Calculated properties

compound  symmetry  case  functional  remark  electron affinity (EA) [eV]  lab value
rhombohedral ordered Mg0.5Cd0.5Te(11-20)  R3m, No. 160  7.0 Å film  LAK  -  3.39  -
Sn6MgZnO8  -  ultrathin sheet  DFT-r2SCAN  doubtful  2.05  -
rhombohedral Sb2Se3  R-3m  sheet, 2 layers  r2SCAN+D4  -  4.85  Sb2Se3 (Pnma): electron affinity = 4.15 eV
hexagonal-diamond germanium(11-20)  -  8.1 Å film, hydrogen-capped  DFT-PBE  -  3.34  -
rhombohedral indium monoselenide (InSe)  R3m, No. 160  ultrathin sheet, 1 layer  PBE+D3(BJ)  -  4.33  InSe (layered, R3m): electron affinity = 4.45 eV (few layers)
monoclinic ordered Mg0.5Zn0.5O(010)  C2/m, No. 12  6.0 Å film  PW91  -  3.46  -
BaAl2Te4  I422  (100) surface, 16.9 Å film  DFT-HSE06  -  3.45  -
wurtzite zinc sulfide(10-10)  -  9.7 Å film  DFT-PBE  -  3.37  ZnS (phase not stated): electron affinity = 3.8 eV
tetragonal Na3Cl2Br(110)  I4/mmm, No. 139  11.4 Å film  DFT-r2SCAN  -  1.29  -
rhombohedral SbAsI6  R3, No. 146  ultrathin sheet, 1 layer  PBE0@PBE  -  3.44  -
LiNO2  Imm2  (010) surface, 12.9 Å film  DFT-PBE  -  5.16  -
orthorhombic Li3AuS2(010)  Ibam, No. 72  11.2 Å film  HSE06@PBE  -  1.82  -